Computed values

VTi2O4 in Fdd2, orthorhombic | Boltzmann equation in r2SCAN+U (remark: without scattering by spins) | lattice thermal conductivity anisotropy κ_max/κ_min at 300 K (r2SCAN+U): 1.53 | lowest directional κL at 300 K (r²SCAN+U): 8.41 W m-1 K-1 | average lattice thermal conductivity at 300 K from the Boltzmann transport equation with r2SCAN+U: 10.31 W m-1 K-1
Ni2Sc6Si in P-62m, hexagonal | r²SCAN | width of the photon-energy interval showing hyperbolic behaviour: 0.00 eV | C*: 3 | lightness index L*: 74 | CIELAB a*: 3 | b* value: -1 | lowest principal plasma energy: 1.69 eV
NiB4O7 in Cmcm | r2SCAN+U | D_calc: 3.97 g/cm³ | energy above the lowest-energy combination of other phases: 5 meV atom⁻¹
In4Sc2O9 in P-3c1, trigonal, temperature: 300, mass of: Sc, mass: 114.8 | Boltzmann equation in r2SCAN, with Sc's mass set to 114.8 | relative coherence contribution to the lattice thermal conductivity at 300 K (BTE, r2SCAN, one element's mass changed): 5.97 % | Γ_4ph/Γ_total of heat-carrying phonons at 300 K (r2SCAN, BTE, mass of one element changed): 4.7 % | phonon mean free path at 50% cumulative lattice thermal conductivity at 300 K (BTE, r2SCAN, one element's mass changed): 101.4 nm | a-axis lattice thermal conductivity κ_lat at 300 K with mass substitution on one element (r2SCAN, phonon BTE): 12.88 W m-1 K-1 | r2SCAN lattice thermal conductivity κ_lat in the b direction at 300 K from the Boltzmann transport equation with one element's mass altered: 12.88 W m-1 K-1 | κL along c at 300 K (r2SCAN BTE, mass of one atomic species changed): 13.37 W m-1 K-1
chromium tantalate (CrTaO4) in I41md, tetragonal | r²SCAN | cutoff MFP giving half of the total lattice thermal conductivity at 300 K by the BTE with the r2SCAN meta-GGA: 80.8 nm | 4ph scattering rate Γ_4ph normalised by the total rate for heat-carrying modes at 300 K (BTE with r2SCAN force constants): 4.9 %
AuOsSc2 in Fm-3m, cubic | r²SCAN | G: 45 GPa | Young's modulus: 122 GPa
SnNi2Er6 in Immm, orthorhombic | r²SCAN | atomic volume: 24.4 A^3/atom
AlMnCu2 Heusler alloy | G₀W₀@PBEsol | inelastic lifetime τ of 2 eV electrons from PBEsol-based G0W0: 2.5 fs | PBEsol+G₀W₀ inelastic mean free path (IMFP) of 2 eV electrons: 1.7 nm | PBEsol+G₀W₀ inelastic mean free path (IMFP) of 5 eV electrons: 1.3 nm | PBEsol+G0W0 quasiparticle lifetime of holes 2 eV below the Fermi level: 5.8 fs | hole λ_inel (2 eV, G₀W₀ on PBEsol): 1.1 nm | majority-to-minority electron IMFP ratio λ↑/λ↓ at 2 eV from G₀W₀ with a PBEsol starting point: 11.8
Mg2Cu3O5 in Cmmm, orthorhombic | r2SCAN+U | net magnetization: 0.00 μB/atom
ScTi2W in Fm-3m | PBEsol | D_calc: 7.90 g/cm³ | energy above the lowest-energy combination of other phases: 163 meV atom⁻¹ | electronic density of states at the Fermi level N(EF): 1.82 per eV per atom
ordered Cd0.2Zn0.8O in P3m1, trigonal, temperature: 300, mass of: Cd, mass: 24.3 | Boltzmann equation in the hybrid HSE06, with Cd's mass set to 24.3 | wave-like tunneling fraction of κL at 300 K from the HSE06 Boltzmann transport equation with one element's atomic mass altered: 2.21 % | proportion of heat-carrying phonon scattering due to 4-phonon interactions at 300 K (Peierls-Boltzmann equation, HSE06 hybrid functional, one element assigned a different mass): 10.6 % | 50% heat accumulation mean free path Λ50 at 300 K from the Boltzmann transport equation (HSE06, mass substitution on one element): 60.4 nm | κ_lat(300 K) along the a axis from the BTE with HSE06 force constants and mass substitution on one element: 25.08 W m-1 K-1 | b-axis lattice thermal conductivity κ_lat at 300 K with mass substitution on one element (HSE06, phonon BTE): 25.08 W m-1 K-1 | c-axis lattice thermal conductivity κl at T = 300 K from Boltzmann transport with the HSE06 hybrid functional and a modified mass for one element: 15.36 W m-1 K-1
TaRuP in Pnma | r2SCAN, for the best-conducting or the mean polarisation (remark: above a zero of ε1 at 0.27 eV that is too damped to count) | lowest plasmon resonance energy (max-conductivity or avg. polarization): 23.70 eV
Sc3Te2S2 in C2/m | r²SCAN | current spin polarisation (positive for majority spin): 0.00 % | minimum plasma energy ħω_p over all directions: 2.16 eV | ħω_p (largest principal component): 3.56 eV | ρλ product: 31.9 10⁻¹⁶ Ω m² | resistivity–mean free path product along the most favorable axis: 19.9 10⁻¹⁶ Ω m² | resistivity × electron MFP, worst axis: 51.4 10⁻¹⁶ Ω m²
zinc-blende MgSe in F-43m | r2SCAN+rVV10 | highest AO figure of merit for longitudinal acoustic waves: 0.22 10⁻¹⁵ s³/kg | max. Brillouin FOM (n⁷p²/ρv): 10.7 10⁻⁹ m² s/kg | pressure coefficient of the mean refractive index: 1.04 10⁻³ per GPa | largest stress-optical coefficient: 10.1 per TPa
magnesium aluminate spinel | PBE0 | atomic volume: 9.4 A^3/atom; vs expt.: volume 9.42 Å³/atom (diffraction)
MgSb2O6 in P-31m | G₀W₀@r2SCAN | onset of fast impact ionization (II) by conduction electrons in one-shot GW: 13.89 eV | computed G0W0 band gap used for the impact ionization rates: 5.02 eV | fast impact ionisation onset E_onset for holes (G₀W₀): 8.1 eV | G0W0 electron lifetime at 15 eV above the CBM: 5.63 fs; vs expt.: MgSb2O6 (P42/mnm): optical gap 4.3 eV (powder, optical)